Li2BiCuCl6 (R3) by r2SCAN+rVV10 -> computed band gap 2.33 eV
PbTl₄Te₃ (I4/mcm) by HSE06 -> computed band gap 0.37 eV; vs measured: band gap 0.19 eV (tetragonal, single crystal, ellipsometry / UV-vis diffuse reflectance)
Ga₄SrAs₄ (P-3m1) by evGW0 -> computed band gap 0.49 eV
InKCl₃F (P-6c2) by HSE06 -> computed band gap 5.40 eV
PbBaCl₄ (I4₁/amd) by r2SCAN -> computed band gap 4.47 eV
GaCsO₂ (I-42d) by GW (G0W0@r2SCAN) -> computed band gap 5.82 eV
InTl₃Cl₄ (Pmmn) by HSE06 -> computed band gap 2.55 eV
SnSr₂SiO₆ (Fm-3m) by HSE06 -> computed band gap 3.77 eV
Ag₂Ca₃NaO₆ (Cm) by r2SCAN+rVV10 -> computed band gap 0.00 eV
Cr₂NiS₄ (C2/m) by HSE06 -> computed band gap 1.06 eV
Li₃PO₂S₂ (P2₁/c) by HSE06 -> computed band gap 4.88 eV
Ti₂ZrS₆ (P-31m) by HSE06 -> computed band gap 1.06 eV
NbAuK₂O₄ (Amm2) by HSE06 -> computed band gap 2.83 eV
AgCuCs₄P₂ (C2/m) by r2SCAN -> computed band gap 1.13 eV
NbPaK₂O₆ (Fm-3m) by HSE06 -> computed band gap 4.32 eV
ThCs₂Cl₆ (Fm-3m) by HSE06 -> computed band gap 6.39 eV